{"compound": "cubic SrTiO3", "space_group": "Pm-3m", "experimental value": "bulk modulus 176 GPa (tausonite, powder, isothermal, static compression)", "method": "r2SCAN meta-GGA", "bulk modulus [GPa]": 189}
{"compound": "L12 ZrRh3", "space_group": "Pm-3m", "experimental value": "volume 14.68 Å³/atom (diffraction)", "method": "revPBE+D3", "volume [Å³/atom]": 15}
{"compound": "rock-salt NaF", "space_group": "Fm-3m", "experimental value": "highest zone-centre phonon 250.5 cm⁻¹", "method": "DFT-LDA", "remark": "without LO-TO splitting", "highest zone-center phonon [cm-1]": 276}
{"compound": "NH4Cl", "space_group": "P-43m", "experimental value": "NH4Cl (solid, Pm-3m): bulk modulus 18.2 GPa (single crystal, 300 K, from single-crystal elastic constants, cubic)", "method": "optB88-vdW", "bulk modulus [GPa]": 28}
{"compound": "RuGa2", "space_group": "Fddd", "experimental value": "formation enthalpy -123 kJ/mol, or -0.425 eV per atom (give or take 0.017, by direct synthesis calorimetry)", "method": "r2SCANh", "formation energy [eV/atom]": -0.5}
{"compound": "Ti2Ga", "space_group": "P63/mmc", "experimental value": "volume 16.15 Å³/atom (diffraction)", "method": "r2SCANh", "volume [Å³/atom]": 16}
{"compound": "KEuSiS4", "space_group": "P21", "experimental value": "volume 24.64 Å³/atom (170 K, diffraction)", "method": "HSE06 hybrid DFT", "volume [Å³/atom]": 26}
{"compound": "YGa2", "space_group": "P6/mmm", "experimental value": "a = 4.2, c = 4.1 Å", "method": "vdW-DF3-opt2", "lattice constant a [Å]": 4.191, "lattice constant c [Å]": 4.066}